{"compound": "orthorhombic ZnCoAlO4", "space_group": "Imma", "method": "DD-r²SCANH with spin-orbit coupling", "DD-r2SCANH minimum direct gap minus fundamental gap [eV]": 0.02}
{"compound": "hexagonal CuBe", "space_group": "P63/mmc", "method": "r²SCAN", "V/N [A^3/atom]": 9.6, "measured": "CuBe (Pm-3m): volume 9.82 Å³/atom (diffraction)"}
{"compound": "tetragonal Li2Ba3Te2F4", "space_group": "I4/mmm", "system": "wavelength: 193", "method": "HSE06 with independent particles", "α_HSE06(193 nm) [per μm]": 97.24, "electronic contribution to the relative permittivity from HSE06 bands at the independent-particle level": 3.90, "Abbe number from the HSE06 band structure": 16.3}
{"compound": "triclinic CaLaSn2SiP3S12", "space_group": "P1", "method": "SCAN", "net magnetization [μB per atom]": 0.00}
{"compound": "rhombohedral Sc3Zr2Mo4C9", "space_group": "R-3m", "method": "r²SCAN", "shear modulus G [GPa]": 131, "elastic modulus [GPa]": 335}
{"compound": "trigonal Hf6Se2S", "space_group": "P-3m1", "method": "linear response in r²SCAN", "e-ph coupling parameter λ from the r²SCAN meta-GGA": 0.32}
{"compound": "orthorhombic NaLuMg6S8", "space_group": "Immm", "method": "r²SCAN", "maximum directional lattice thermal conductivity at 300 K from the Boltzmann transport equation with r2SCAN [W/m-K]": 4.65}
{"compound": "orthorhombic ZnIn2HfN4", "space_group": "Pmn21", "system": "(230) face", "method": "r²SCAN+rVV10", "surface energy per unit area [J/m2]": 1.67}
{"compound": "PbSn2O6", "space_group": "P42/mnm", "system": "(210) surface", "method": "r²SCAN", "surface energy per unit area [J/m2]": 1.36}
{"compound": "Rb2CdGeS4", "space_group": "Pca21", "method": "r²SCAN+rVV10", "D_calc [g/cm³]": 3.65, "energy above the lowest-energy combination of other phases [meV per atom]": 21, "cohesive energy [eV per atom]": 3.44}
{"compound": "monoclinic YWN3", "space_group": "C2/c", "method": "a learned potential, at 300 K with vibrations, on a structure that the potential relaxed and DFT didn't", "mean atomic volume at T = 300 K from a machine-learned force field with lattice vibrations [A^3/atom]": 14.70}
{"compound": "tetragonal AgInTe2", "space_group": "I-42d", "system": "temperature: 300", "method": "Boltzmann equation in PET-MAD, on a structure that the potential relaxed and DFT didn't", "coherence fraction κC/κL at 300 K (MLIP, BTE) [%]": 5.31, "four-phonon scattering fraction for heat-carrying phonons at 300 K (BTE, MLIP) [%]": 32.5, "mean free path above which phonons carry half of the heat at 300 K (Boltzmann transport, machine-learned potential) [nm]": 109.7, "κ_lat (a axis, 300 K, MLIP-BTE) [W/m-K]": 1.68, "κ_lat along the b axis at 300 K from the phonon Boltzmann equation with a machine-learned potential [W/m-K]": 1.68, "c-axis lattice thermal conductivity at 300 K from the Boltzmann transport equation with a machine-learned potential [W/m-K]": 1.80, "measured": "thermal conductivity 0.8 W/(m K) (chalcopyrite, polycrystal, total thermal conductivity), thermal conductivity 2.05 W/(m K) (polycrystal, 295 K, laser flash)"}